DFT results

* Hf2PSe2Cl, sheet: r²SCAN+rVV10 (remark: doubtful) E_vac − E_VBM 5.30 eV
* hcp Co: PBE DOS near EF (about ±0.4 eV) 0.897 states/eV per atom, spin polarisation in the vicinity of the Fermi level -59.44 %, max. atomic spin moment ms 1.620 Bohr magnetons [measured: ordered moment = 1.72 μB (for Co, 0 K, neutron diffraction)]
* rhombohedral ScSbSe2Te (R3m): LDA (remark: doubtful: it includes the strain energy of another functional's geometry) E_f -0.81 eV atom⁻¹
* orthorhombic Sn2CuAu (Pnnm): PET-OMat-S (machine-learned potential) VRH shear modulus G 34.40 GPa, E_Hill 89.51 GPa
* trigonal Zn3MgO4 (P3m1), neutral missing O atom (site 1 of 4), 32 atoms per supercell: PBEsol calculated maximum gap around the Fermi energy 1.551 eV, calculated highest occupied to lowest unoccupied eigenvalue gap 1.551 eV [measured: Mg0.25Zn0.75O (alloy, wurtzite, P63mc): band gap = 3.8 eV (film, 300 K, optical absorption)]
* tetragonal Zr8N5 (P-4m2): r2SCAN a 4.565 Å, lattice parameter c 9.343 Å
* Li8In4AlGaAs2 (C2/m): PBE+D3(BJ) (remark: doubtful: it includes the strain energy of another functional's geometry) E_f -0.35 eV atom⁻¹
* Al2CuCo, (110) film, ~10 Å thick: r2SCAN DOS near EF (about ±0.2 eV) 0.337 states/eV per atom, max. atomic spin moment ms 1.108 Bohr magnetons
* rocksalt RbBr (Fm-3m), (1 1 0) slab, 4.8-Å-thick slab: PBE0@PBE calculated band-gap energy 5.92 eV [measured: bulk RbBr (NaCl structure, Fm-3m): band gap = 7.2 eV]
* trigonal AlInCu2O4 (P-3m1), (10-10) slab, 8.0-Å-thick slab: r²SCAN+rVV10 electron affinity (EA) 4.24 eV
* monoclinic In5NP2As2 (Cm), neutral In antisite on the As site (site 2 of 2), 30 atoms per supercell: PBE (remark: doubtful) net μ_spin per cell 0.442 Bohr magnetons, max. atomic spin moment ms 0.141 Bohr magnetons
* monoclinic Zn2MgO3 (Cm), neutral Mg antisite on the Zn site (site 3 of 4), supercell size: 36 atoms, reference: pure elements: LDA (remark: doubtful: it includes the strain energy of another functional's geometry) formation enthalpy -2.19 eV
* GaAlN2 (Pmc21), (010) surface, 5.4 Å film: PBE (remark: doubtful: it includes the strain energy of another functional's geometry) surface formation energy 1.71 J m⁻²
* trigonal Si2CGe (P3m1), (11-20) slab, 5.1-Å-thick slab: PBEsol DOS near EF (about ±0.2 eV) 0.374 states/eV per atom
* α-PtO2 (P-3m1): GLLB-SC directionally averaged hole effective mass (harmonic mean) 2.260 m_0
* hexagonal perovskite NiRbCl3: revPBE calculated maximum gap around the Fermi energy 1.140 eV, calculated highest occupied to lowest unoccupied eigenvalue gap 1.140 eV
* rutile-type SiO2, (0 0 1) slab, 4.0-Å-thick slab: RPBE E_vac − E_VBM 6.84 eV [measured: SiO2 (amorphous): ionisation energy = 9.4 eV]
* rhombohedral Al4GaP3Sb2 (R3m), (11-20) slab, 4.1-Å-thick slab: PBEsol E_vac − E_VBM 5.51 eV
* cubic PtVSi (F-43m), (1 1 0) slab, 6.1-Å-thick slab: PBEsol work function φ 4.73 eV
* monoclinic Te2GeO6 (P21/c): PBEsol a 5.246 Å, unit-cell parameter b 6.888 Å, lattice parameter c 8.932 Å, volumetric mass density 5.288 g cm⁻³, mean distance to the closest neighbouring atom 1.895 Å, angle β between the conventional lattice vectors a and c 124.4 °
* monoclinic La2OS2 (P21/c): PBEsol volumetric mass density 5.432 g cm⁻³, mean distance to the closest neighbouring atom 2.576 Å, a 8.584 Å, unit-cell parameter b 7.252 Å, lattice parameter c 7.098 Å, angle β between the conventional lattice vectors a and c 97.91 °
* cubic CuNiSi (F-43m), (1 1 0) slab, 7.6-Å-thick slab: PBEsol mean distance to the closest neighbouring atom 2.294 Å, film thickness (nucleus to nucleus) 6.495 Å, shortest nearest-neighbor distance 2.252 Å
* rutile (TiO2), (1 0 1) slab, 7.5-Å-thick slab: PBE surface formation energy 1.08 J m⁻² [measured: TiO2 (rutile, P42/mnm): mean surface energy = 2.2 J/m² (anhydrous surface)]
* trigonal GaAl2B3N3P3 (P31m), neutral missing P atom, 36 atoms per supercell: PBE+D3(BJ) avg. 1NN radial relaxation around the defect (+ outward, − inward) -0.106 Å, maximum change in position of a host atom 0.108 Å
* monoclinic NaOH, neutral missing O atom, supercell size: 24 atoms, reference: pure elements: r2SCAN (remark: doubtful: it includes the strain energy of another functional's geometry) formation enthalpy 3.80 eV
* orthorhombic Bi2SrBa3 (Immm), (1 0 0) slab, 5.3-Å-thick slab: PBE mean distance to the closest neighbouring atom 3.491 Å, film thickness (nucleus to nucleus) 4.391 Å, shortest nearest-neighbor distance 3.443 Å
* trigonal ZnMgO2 (P3m1), biaxially strained by +2% in the (0001) plane: r²SCAN+D3(BJ) calculated maximum gap around the Fermi energy 2.328 eV, calculated highest occupied to lowest unoccupied eigenvalue gap 2.328 eV [measured: ZnMgO2 (alloy, P63mc): band gap = 4.5 eV (film)]
* cubic Mo2Hf (Fd-3m), Zn substitutional on Mo, sublattice concentration 1/16: PBEsol substitution energy 0.65 eV
* tetragonal ZnCdMg2O4 (P4mm), (1 1 0) slab, 8.8-Å-thick slab: PBE electron affinity (EA) 3.31 eV
* orthorhombic VTiSi2 (Pmmm), W substitutional on vanadium, 25% W substitution: LDA DOS near EF (about ±0.4 eV) 0.646 states/eV per atom
* β-AlCo: PBEsol E_f -0.63 eV atom⁻¹ [measured: formation enthalpy = -26.4 kcal/mol (CsCl type)]
* InAlN2 (P3m1), (11-20) surface, 8.3 Å film: PBE0@PBE electron affinity (EA) 3.71 eV